Calculations on Sc3CoGa3Ge2 (P-62m) (+0.75% uniaxial strain along [1-100]) with r2SCAN yield a density of states within about 0.2 eV of the Fermi level of 0.288 states/eV per atom, an energy relative to the unstrained cell of 0.463 meV/atom and a uniaxial stress, positive in tension of 1.182 GPa. With HSE06, we obtain for Ba2ZrGeO6 (No. 123) (P4/mmm order with 33% unlike pairs) a volume of 13.4 Å³/atom. Calculations on Ta6PdPt (No. 200) (+0.8% uniaxial strain along [111]) with BEEF-vdW yield a volume of 17.6 Å³/atom. With HSE06@PBE, we obtain for Na2SeO4 (No. 63) a calculated smallest direct gap of 5.655 eV. Calculations on Ca2LaNaSe4 (No. 65) with r2SCAN+D3(BJ) (remark: doubtful: it includes the strain energy of another functional's geometry) yield a formation energy of -2.18 eV/atom. With GFN1-xTB (tight binding), we obtain for ordered Mo0.5W0.5S1.75Te0.25 (No. 156) (remark: doubtful: it relaxed to a cell whose proportions differ from the given one's by over 8%) an elastic constant C13 of 15.55 GPa, an elastic constant C33 of 100.2 GPa, an elastic constant C44 of 11.81 GPa and a Poisson's ratio (Hill average) of 0.261. With SevenNet-l3i5 (machine-learned potential), we obtain for Mg2Zn2S3Te (R3m) a volume of 24.0 Å³/atom. With TASK, we obtain for Cs2NaYbCl6 (Fm-3m) (+2.4% biaxial strain in the (001) plane, other dimensions held) an electron effective mass of 1.77 m_e. Calculations on Mg2CdY3Cu3 (No. 38) (-1.5% biaxial strain in the (001) plane) with HSE06 yield a calculated band gap of 0.00 eV. Calculations on Sc4RhAg3 (P4/mmm) with MS-B86bl yield a density of states within about 0.2 eV of the Fermi level of 0.776 states/eV per atom. With LC-ωPBE, we obtain for FrAgCu2S2 (No. 12) (C2/m order with 67% unlike pairs) a calculated band gap of 7.23 eV. Measurements on Pt3Ga (P4/mbm) find a volume of 14.76 Å³/atom (diffraction). Calculations on L12 Pt3Ga with mBEEF yield a volume of 14.4 Å³/atom. With GFN1-xTB (tight binding), we obtain for ScB4N5 (No. 44) (remark: doubtful: it relaxed to a cell whose proportions differ from the given one's by over 8%) a hole mass (harmonic mean over directions) of 5.170 m_e. Calculations on Si2H2Cl4 (No. 14) (at 2 GPa) with EV93 yield a calculated smallest direct gap of 4.952 eV. With HSE06, we obtain for SnZrO3 (No. 38) (+1% biaxial strain in the (010) plane, other dimensions held) an electron effective mass of 0.37 m_e. With LDA, we obtain for AlSbSe (No. 11) a calculated smallest direct gap of 1.217 eV. With LDA, we obtain for Au3Ge (No. 139) a formation energy of 0.04 eV/atom. Calculations on Cs2KAg3O6 (No. 12) with r2SCAN yield a mean distance from the Cs site to its 10 nearest neighbours of 3.087 Å. As measured, unstrained MnMoO4 (C2/m) has a volume of 14.23 Å³/atom (diffraction). Calculations on wolframite-type MnMoO4 (No. 13) (-0.75% biaxial strain in the (001) plane) with r2SCAN yield a volume of 11.2 Å³/atom. With LDA, we obtain for KCuC2 (No. 123) a hole mass (harmonic mean over directions) of 1.109 m_e. Calculations on SrAu2Ga2 (No. 129) (at 4 GPa) with LDA yield a calculated band gap of 0.00 eV. With HSE06+D3, we obtain for C2F6Hg2O6Se2 (P-1) (at 1.5 GPa) a calculated band gap of 4.24 eV. Measurements on unstrained Fe3Si (DO3, Fm-3m) find an ordered moment of 2.3 μB (for Fe, B site, neutron diffraction). With HSE06, we obtain for D03 Fe3Si (-4.5% uniaxial strain along [111], other dimensions held) a density of states within about 0.2 eV of the Fermi level of 0.263 states/eV per atom, a spin polarisation near the Fermi level of -11.70 % and a largest spin moment on one atom of 2.905 μB. Calculations on WPt7 (No. 139) with HSE06 (remark: doubtful: it includes the strain energy of another functional's geometry) yield a formation energy of -0.19 eV/atom.